DFT results

Within rigid-ion Morse (force field), ilmenite nickel titanate in No. 148 (+1.2% (0001) biaxial strain) is found to have a cell volume per atom of 11 Å3/atom. Experiment gives unstrained NiTiO3 (R-3) a volume of 10.11 Å³/atom (diffraction). Within PBEsol, TaCrN2 in No. 156 (AFM stacking of FM (10-10) layers) (remark: doubtful) is found to have a highest spin moment of any atom of 0.000 μ_B. Rb2GeS3 in No. 12 (+1% (100) biaxial strain) was studied in PBE, where its distance from sulfur to the furthest atom in its first coordination sphere equals 2.323 Å and its lattice strain Δd/d_0 of the (100) planes equals -0.450 %. VWSi4 in No. 65 (uniaxial strain ε = +0.5% along [100]) was studied in PBEsol, where its electronic density of states near the Fermi level (within about 0.2 eV) equals 0.328 states/eV per atom, its strain energy per atom equals 0.415 meV atom⁻¹ and its uniaxial stress σ (positive in tension) equals 2.155 GPa.